OsTe2 (Pa-3): theory against experiment

### Volume
| source | value | notes |
|---|---|---|
| rev-vdW-DF2 | 22.37 Å³/atom | calculated |
| revPBE | 22.85 Å³/atom | calculated |
| r²SCAN | 22.27 Å³/atom | calculated |
| r²SCAN+D4 | 22.06 Å³/atom | calculated |
| DFT-LDA | 21.43 Å³/atom | calculated |
| r²SCAN-L | 22.55 Å³/atom | calculated |
| PBE0 | 21.84 Å³/atom | calculated |
| OFR2 | 21.89 Å³/atom | calculated |
| HSEsol | 21.38 Å³/atom | calculated |
| HSE | 21.73 Å³/atom | calculated |
| GGA-PBE | 22.59 Å³/atom | calculated |
| GGA-PBEsol | 21.79 Å³/atom | calculated |
| AM05 | 21.65 Å³/atom | calculated |
| revPBE+D3 | 21.6 Å³/atom | calculated |
| measured | 21.81 Å³/atom | diffraction |

### Lattice constant a
| source | value | notes |
|---|---|---|
| RPBE | 6.507 Å | calculated |
| BLYP | 6.614 Å | calculated |
| DFT-LDA | 6.359 Å | calculated |
| LAK | 6.525 Å | calculated |
| r²SCAN+rVV10 | 6.419 Å | calculated |
| revTPSS | 6.394 Å | calculated |
| r²SCAN | 6.441 Å | calculated |
| rVV10 | 6.561 Å | calculated |
| GGA-PBEsol | 6.393 Å | calculated |
| GGA-PBE | 6.469 Å | calculated |
| PBE0 | 6.399 Å | calculated |
| HSE | 6.389 Å | calculated |
| vdW-DF-cx | 6.415 Å | calculated |
| optB86b-vdW | 6.447 Å | calculated |
| measured | 6.382 Å | pyrite type |
| measured | 6.37 Å | C2 (pyrite type) |